Computed values

We ran r²SCAN on GaAgPd4P [P4/mmm] and found that its V/N is 15.2 Å³ per atom.
When Ag6AsPS8 [Pm] is calculated with HSE06, the V/N is 22.5 Å³ per atom.
We ran HSE06 on SnAl3Ta2 [Fmmm] and found that its V/N is 21.7 Å³ per atom.
When Sn3AlC3N [Pm] is calculated with PBEsol, the V/N is 14.7 Å³ per atom.
When cadmium gallium sulfide [P-42m] is calculated with HSE06, the V/N is 22.9 Å³ per atom. Measurements on CdGa2S4 (I-4) find a volume of 22.37 Å³/atom (diffraction).
When HfSrP2 [R-3m] is calculated with HSE06, the V/N is 22.7 Å³ per atom.
When B4P3Sb [Amm2] (uniaxial strain ∥ [100]: +1.5%) is calculated with PET-OMat-S (machine-learned potential), the V/N is 13.5 Å³ per atom.
We ran r²SCAN on Ti2GaAl3 [Cmmm] and found that its V/N is 15.6 Å³ per atom.
We ran optB88-vdW on GaCuNiPd [I-4m2] and found that its V/N is 13.1 Å³ per atom.
When MgTe [F-43m] is calculated with PBEsol, the V/N is 33.4 Å³ per atom. Experiment gives MgTe (P63mc) a volume of 32.42 Å³/atom (diffraction).
We ran r²SCAN on SnC6Si [P3m1] and found that its V/N is 9.4 Å³ per atom.
We ran r2SCAN+rVV10 on CdZn3S3Te [P3m1] and found that its V/N is 22.9 Å³ per atom.
We ran HSE06 on C15 Rh2La and found that its V/N is 18.4 Å³ per atom. In the lab, Rh2La (Fd-3m) shows a volume of 18.49 Å³/atom (diffraction).
We ran r²SCAN on dibismuth tetroxide [C2/c] and found that its V/N is 14.3 Å³ per atom. Experiment gives BiO2 (C2/c) a volume of 13.98 Å³/atom (diffraction).
We ran LDA on beryllium monosulfide [P42/mnm] (uniaxial strain ∥ [001]: +0.5%) and found that its V/N is 14.6 Å³ per atom.
We ran r²SCAN on AuCu3Zn4 [P4/mmm] and found that its V/N is 13.3 Å³ per atom.
We ran r²SCAN on FeTi4S4 [I4/m] and found that its V/N is 15.7 Å³ per atom.
When AlCo3Hf2 [R-3m] is calculated with PBEsol, the V/N is 13.7 Å³ per atom.
When ordered Ga0.5Al0.5N [R3m] (uniaxial strain ∥ [11-20]: +1%) is calculated with r²SCAN, the V/N is 11.0 Å³ per atom.
We ran PBEsol on GaZnAu2Mg [P3m1] and found that its V/N is 18.0 Å³ per atom.
We ran LDA on TaAs2 [P-1] and found that its V/N is 17.3 Å³ per atom.
We ran SevenNet-l3i5 (machine-learned potential) on Ta2Mg4O9 [P63/m] and found that its V/N is 11.5 Å³ per atom. In experiments on Ta2Mg4O9 (P-3c1), the volume is 10.82 Å³/atom (diffraction).
When hafnium diantimonide [I4/mcm] is calculated with HSEsol, the V/N is 23.0 Å³ per atom. In experiments on HfSb2 (Pnnm), the volume is 24.00 Å³/atom (diffraction).
We ran PBEsol on BaLa3 [P4/mmm] and found that its V/N is 37.7 Å³ per atom.